HSE06 gives zinc silicon nitride (R3m) a computed VBM–CBM gap of 1.97 eV.
PBE gives SnZr$_2$SrBa$_2$O$_9$ (P3m1) (at 4 GPa) a relative change in volume ΔV/V$_0$ of -2.543 %.
As measured, unstrained CrCl3 (rhombohedral low-temperature phase, R-3) has a saturation moment per atom of 0.75 μB (in a saturating field, 2 K, magnetization). r2SCAN+rVV10 predicts that rhombohedral chromium trichloride (-2.25% uniaxial strain along [11-20], other dimensions held) has a net magnetization of 0.75 Bohr magnetons per atom.
PBEsol predicts that Sn$_2$SbI (P$\bar{6}$m2) (remark: doubtful: differences from other cells or methods may come from unequal k-meshes, smearings or other settings) has a VRH shear modulus G of 16.14 GPa, a modulus of elasticity (Hill average) of 41.94 GPa, a c$_{11}$ of 45.95 GPa, a c$_{12}$ of 21.91 GPa, a c$_{13}$ of 29.87 GPa and a c$_{33}$ of 70.14 GPa.
HSE06@PBE predicts that MgCdC$_2$S$_6$ (R$\bar{3}$) has a computed smallest direct gap of 2.244 eV.
In experiments on unstrained SrTiO3 (perovskite, Pm-3m), the band gap is 3.3 eV. PBEsol predicts that cubic strontium titanium oxide (Pm$\bar{3}$m) (+2.4% biaxial strain in the (110) plane, other dimensions held) has a computed VBM–CBM gap of 1.66 eV.
PBEsol gives TaMoN2 (P4/mmm) a D(E) averaged from about 0.2 eV below to about 0.2 eV above E$_F$ of 0.565 states/eV per atom.
rigid-ion Morse (force field) predicts that MgCoO2 (R3m) (remark: not the ground state) has a VRH shear modulus G of 31.46 GPa, a modulus of elasticity (Hill average) of 86.79 GPa, a c$_{11}$ of 183.3 GPa, a c$_{12}$ of 95.90 GPa, a c$_{13}$ of 79.90 GPa and a c$_{33}$ of 199.4 GPa.
PBE gives CdZnO2 (Cm) (-0.75% biaxial strain in the (001) plane) an elastic strain energy of 0.633 meV/atom and a mean in-plane stress σ$_∥$ (positive = tensile) of -0.903 GPa.
r2SCAN gives InGa3As3Sb (Cm) a minimum distance from As to its nearest neighbors of 2.422 Å and a distance from As to its farthest first-shell neighbor of 2.630 Å.
PBEsol gives Ni$_3$Pd$_3$FeMn (Amm2) a D(E) averaged from about 0.2 eV below to about 0.2 eV above E$_F$ of 0.671 states/eV per atom, a spin polarisation of the electronic states near the Fermi level of -44.67 % and a largest atomic spin magnetic moment of 3.513 Bohr magnetons.
PET-MAD-S 1.6 (machine-learned potential) predicts that RbAsTe$_2$ (P4/mbm) (remark: without LO-TO splitting) has a highest optical phonon frequency at Γ of 181 1/cm.
rev-vdW-DF2 predicts that ordered HfS$_{1.2}$Se$_{0.8}$ (Cm) (-3% biaxial strain in the (001) plane) (remark: doubtful: the gap is so narrow that the bands may be inverted) has a conduction-band effective mass of 0.38 m0.
LDA predicts that NbTiN$_2$ (P$\bar{6}$m2) (on the lattice of TiMoN2) has a D(E) averaged from about 0.2 eV below to about 0.2 eV above E$_F$ of 0.569 states/eV per atom and a ⟨v$_F$⟩ of 2.611 10⁵ m/s.
PBEsol predicts that Al$_2$YScO$_6$ (P$\bar{3}$m1) (+0.8% biaxial strain in the (11-20) plane) has an ε$_⊥$ (normal to the (11$\bar{2}$0) plane) of -0.761 %.
PBE gives WTiHfN$_3$ (P3m1) a unit cell dimension a of 3.086 Å, a length of lattice vector c of 7.653 Å, a volumetric mass density of 11.89 g/cm^3 and a mean nearest-neighbour distance of 2.176 Å.
WC predicts that FeCo (Fd$\bar{3}$m) (remark: doubtful: it includes the strain energy of another functional's geometry) has an energy relative to the R$\bar{3}$m ordering of 6.060 meV/atom.
PBEsol predicts that Al$_2$ScLaO$_6$ (R32) has a direction-averaged hole mass m$_h$ (harmonic mean) of 0.982 m0.
Measurements on GaN (P63mc) find a volume of 11.52 Å³/atom (diffraction). GFN1-xTB (tight binding) gives wurtzite gallium(III) nitride a mean atomic volume of 13.0 Å³/atom.
MACE-MPA-0 (machine-learned potential) predicts that collinsite (MgCa$_2$H$_4$P$_2$O$_{10}$) has an enthalpy of formation of -2.43 eV per atom.
PBEsol gives Ni$_3$CoSi$_4$ (Pm) (on the lattice of CoNi3Ge4) a D(E) averaged from about 0.2 eV below to about 0.2 eV above E$_F$ of 0.323 states/eV per atom.
PET-OMat-S (machine-learned potential) predicts that NiPdCoFe (Pmmm) has a VRH shear modulus G of 83.12 GPa, a modulus of elasticity (Hill average) of 216.0 GPa, a VRH Poisson's ratio of 0.299, an aggregate compressional wave velocity V$_P$ of 5.544 km/s, an isotropic aggregate V$_S$ of 2.966 km/s and a Debye temperature (elastic) of 427.3 K.
PBE+D3(BJ) predicts that GaB$_3$N$_3$As (Pmm2) has a D(E) averaged from about 0.2 eV below to about 0.2 eV above E$_F$ of 0.165 states/eV per atom.
PBE+D3(BJ) predicts that CuSbCl2I2 (P3m1) (at 3 GPa) has a mean atomic volume of 25.4 Å³/atom.
PBE gives HfTi3Si4 (P21/m) (-1.5% uniaxial strain along [100]) a computed VBM–CBM gap of 0.00 eV.
PBE gives a sheet of Zr4SSe7 an E$_{vac}$ − E$_{CBM}$ of 5.15 eV.
MACE-MPA-0 (machine-learned potential) predicts that Ni$_2$SrAs$_2$ (I4/mmm) has an enthalpy of formation of -0.66 eV per atom.
Experimentally, BiFeO3 (R3c) has an ordered moment of 3.7 μB (perovskite, for Fe, neutron diffraction). PBE predicts that rhombohedral BFO (remark: not the ground state) has a D(E) averaged from about 0.2 eV below to about 0.2 eV above E$_F$ of 0.603 states/eV per atom, a spin polarisation of the electronic states near the Fermi level of -55.95 % and a largest atomic spin magnetic moment of 3.055 Bohr magnetons.
In the lab, Fe0.5Ni0.5 (alloy, Fm-3m) shows a saturation moment per atom of 1.69 μB (experimental value quoted from Swartzendruber et al.). PBE+rVV10L gives L10 FeNi a net magnetization of 1.63 Bohr magnetons per atom.
PBE predicts that ScLuO3 (P3m1) (+2.4% biaxial strain in the (0001) plane, other dimensions held) has a computed VBM–CBM gap of 3.47 eV.
PBE predicts that SrFeNC2 (P4/mmm) (on the lattice of SrFeNO2) has a mean nearest-neighbour distance of 2.061 Å and an average C-site bond length (2 nearest neighbors) of 1.997 Å.
rSCAN predicts that TiWSeTe$_3$ (P3m1) has a computed VBM–CBM gap of 0.00 eV.